Computed values

* Pd2TiIn (space group Fm-3m): HSEsol net magnetization 0.17 μB per atom
* C15 ScCo2: revPBE net magnetization 0.62 μB per atom
* Ni2HfGa (space group Fm-3m): revPBE net magnetization 0.00 μB per atom
* NiSO4·H2O (space group C2/c): PBE+D3 (remark: D3 may have made this false; in its own antiferromagnetic order) net magnetization 0.00 μB per atom
* YbP (space group Fm-3m): B3LYP (remark: in its own antiferromagnetic order) net magnetization 0.00 μB per atom
* hetaerolite (zinc manganite): BLYP (remark: in its own antiferromagnetic order) net magnetization 0.00 μB per atom
* bcc cesium: AM05 net magnetization 0.00 μB per atom
* Mn3Sn (space group P63/mmc): RPBE net magnetization 0.59 μB per atom
* manganese bismuth telluride (space group R-3m): AM05 (remark: in its own antiferromagnetic order) net magnetization 0.00 μB per atom
* half-Heusler titanium cobalt antimonide: BLYP net magnetization 0.00 μB per atom
* rock salt cerium monosulfide: BLYP (remark: in its own antiferromagnetic order) net magnetization 0.00 μB per atom
* HfRh3 (space group Pm-3m): revTPSS net magnetization 0.00 μB per atom
* Mn4Nb2O9 (space group P-3c1): BLYP (remark: in its own antiferromagnetic order) net magnetization 0.00 μB per atom
* Y2Fe14B (space group P42/mnm): r²SCAN+rVV10 net magnetization 1.94 μB per atom; vs measured: saturation moment per atom 1.74 μB (magnetisation measurement)
* D022 TaPd3 (space group I4/mmm): r²SCAN+D3 net magnetization 0.00 μB per atom
* cubic cobalt diselenide (space group Pa-3): PBE+U net magnetization 0.33 μB per atom
* LuRh2 Laves phase: RPBE net magnetization 0.00 μB per atom
* Pd2MnSn (space group Fm-3m): r²SCANh net magnetization 1.13 μB per atom; vs measured: saturation moment per atom 1.05 μB
* MnPd (space group Pm-3m): LAK (remark: in its own antiferromagnetic order) net magnetization 0.00 μB per atom
* Ca3Cr2Si3O12 (space group Ia-3d): AM05 (remark: in its own antiferromagnetic order) net magnetization 0.00 μB per atom
* cerium hexaboride (space group Pm-3m): GGA-PBEsol net magnetization 0.09 μB per atom
* FeB-type manganese monoboride (space group Pnma): HSEsol net magnetization 1.49 μB per atom; vs measured: net moment 0.92 μB/atom (at 10 K, by vibrating-sample magnetometry, on a single crystal)
* strontium copper oxychloride (space group I4/mmm): GGA-PBE net magnetization 0.00 μB per atom
* lacunar spinel GaV4Se8 (space group F-43m): HSEsol net magnetization 0.54 μB per atom; vs measured: GaV4Se8 (rhombohedral lacunar spinel, R3m): saturation moment per atom 0.06462 μB (single crystal, in a saturating field, SQUID magnetometry)